Computed values

With PET-OMAD-S (machine-learned potential), we obtain for La3Al2Ge4 [C2/m] a volume of 22.5 Å³ per atom.
Calculations on monoclinic Ru2IrCo2 [Cm] with PET-OMat-S (machine-learned potential) yield a volume of 12.9 Å³ per atom.
Calculations on orthorhombic HfTa5Mo6 [Immm] with DFT (r2SCAN) yield a volume of 16.9 Å³ per atom.
With r2SCAN+D3(BJ), we obtain for orthorhombic MgV2O5 [Cmcm] a volume of 12.5 Å³ per atom.
Calculations on Mo2Se3Te [C2/m] with HSE06+D3 yield a volume of 21.3 Å³ per atom.
With PET-OMat-S (machine-learned potential), we obtain for InAl2As3 [Pmn21] a volume of 25.4 Å³ per atom.
Calculations on monoclinic KZnInCl6 [C2] with hybrid DFT (HSE06) yield a volume of 28.6 Å³ per atom.
With DFT (r2SCAN), we obtain for orthorhombic KSr2BiO5 [Immm] a volume of 17.0 Å³ per atom.
As measured, BiNbO4 (P-1) has a volume of 13.55 Å³/atom (diffraction). Calculations on BiNbO4 [I41/a] with MACE-MPA-0 (machine-learned potential) yield a volume of 13.8 Å³ per atom.
With SevenNet-l3i5 (machine-learned potential), we obtain for tetragonal Sc4AlInSi4 [P4/m] a volume of 18.2 Å³ per atom.
Calculations on rhombohedral MgAlGaHfO6 [R3] with MACE-MPA-0 (machine-learned potential) yield a volume of 10.4 Å³ per atom.
With MACE-MPA-0 (machine-learned potential), we obtain for tetragonal Fe5Co4Pd [P4/m] a volume of 12.1 Å³ per atom.